Cd1 Mg3 O8 Si1 Sn1 [#160]; MACE-MPA-0 (machine-learned potential); elastic constant C44 58.97 GPa; Hill-averaged Poisson ratio 0.316; longitudinal acoustic velocity (polycrystalline average) 7.007 km s⁻¹; S-wave velocity of the polycrystalline material 3.632 km s⁻¹; Debye temperature from elastic constants 536.9 K
Co1 Cu2 Pt2 Rh1 [#25]; DFT-PBEsol; net magnetization 0.51 μB/atom
ordered Sn0.5Ge0.5 [#186], [11-20] axis strained uniaxially by -1.6%; GFN1-xTB (tight binding); mean atomic volume 28.1 Å3/atom
Mo5 Ti1 [#123], [100] axis strained uniaxially by +2%; DFT-PBEsol; theoretical bandgap energy 0.00 eV
Ce1 Cu9 Mg2 [#194], -3% biaxial strain parallel to (11-20); MACE-MPA-0 (machine-learned potential); mean atomic volume 14.5 Å3/atom
Bi1 Sb1 Se3, two-dimensional (2D) nanosheet, +1.2% equibiaxial in-plane strain; DFT (LDA); theoretical direct gap Eg,dir 1.060 eV
ordered In0.8Al0.2N [#166]; optB88-vdW (remark: doubtful: it includes the strain energy of another functional's geometry); formation energy per atom -0.21 eV/atom
Na3 Pb2 [#12], +1.5% shear, axes [001] and [010]; PET-OMat-S (machine-learned potential); strain energy per atom 0.128 meV atom⁻¹; shear stress τ 0.121 GPa
α-cristobalite SiO2 [P41212], at 8 GPa; HSE06@PBE; theoretical direct gap Eg,dir 7.859 eV; vs experiment: SiO2 (P42/mnm) at ambient pressure: optical gap = 8.75 eV (single crystal, 290 K, optical absorption threshold)
rocksalt YAs; CHGNet 0.3.0 (machine-learned potential); mean atomic volume 24.8 Å3/atom; vs experiment: volume = 24.21 Å³/atom (diffraction)
ordered In0.5Ga0.5N [#156], [11-20] axis strained uniaxially by +1%; DFT-PBE; unit-cell parameter a 3.398 Å; unit cell dimension c 16.66 Å; ρ_calc 6.315 g/cm3; mean nearest-neighbor separation 2.029 Å; minimum distance from Ga to its nearest neighbors 1.948 Å; distance from Ga to its farthest first-shell neighbor 2.060 Å
Nb1 S2 Se2 W1 [#6]; GFN1-xTB (tight binding); density of states within about 0.4 eV of the Fermi energy 0.546 states/eV per atom
Chevrel-phase NdMo6S8; DFT-PBEsol; formation energy per atom -1.03 eV/atom
MgCu2-type ZrFe2; MACE-MPA-0 (machine-learned potential); mean atomic volume 14.7 Å3/atom; vs experiment: volume = 14.83 Å³/atom (diffraction)
Nb1 Si4 Ti3 [#47], +0.75% biaxial strain parallel to (100); DFT-PBE; mean atomic volume 15.1 Å3/atom
In1 O3 Sc1 [#155]; DFT-PBE; electron effective mass m* 0.35 mₑ